Simulation summary

HISS run on GeS2 [No. 122] finished: computed E_g^dir = 4.596 eV
GLLB-SC run on ZrTiGe2O8 [Immm] finished: computed E_g^dir = 3.490 eV
r2SCAN+D4 run on orthorhombic perovskite BiInO3 [No. 33], biaxially strained by +2.4% in the (001) plane finished: computed E_g^dir = 3.379 eV
PBE0 run on AgGaSe2 [No. 122], in the AgGaS2 lattice finished: computed E_g^dir = 2.505 eV; vs lab value: unstrained AgGaSe2 (I-42d): band gap = 1.8 eV (powder, optical band gap)
HSE06 run on AgSiSb [R3m] finished: computed E_g^dir = 2.135 eV
LDA run on CdZnS2 [Pmn21], on the lattice of HgZnS2 finished: computed E_g^dir = 1.296 eV
r2SCAN run on 2H-CuAlO2 [No. 194], -3.6% (11-20) biaxial strain, out-of-plane dimension fixed finished: computed E_g^dir = 2.718 eV
CAM-B3LYP+SOC run on Na2GeTeO6 [No. 148] finished: computed E_g^dir = 5.662 eV, Voigt–Reuss–Hill shear modulus = 96.59 GPa, VRH-averaged elastic modulus E = 247.3 GPa, elastic constant C11 = 356.7 GPa, elastic constant C12 = 123.4 GPa, elastic constant C13 = 99.27 GPa
RS-DDH run on Ba2SrCaS4 [No. 65] finished: computed E_g^dir = 3.773 eV
optPBE-vdW run on SrSbBiO6 [No. 149] finished: computed E_g^dir = 1.699 eV
WC run on MgCdSi2P4 [No. 82] finished: computed E_g^dir = 1.367 eV
PBEsol run on Ca2SnSe2S [No. 44], biaxially strained by +1.5% in the (001) plane finished: computed E_g^dir = 1.317 eV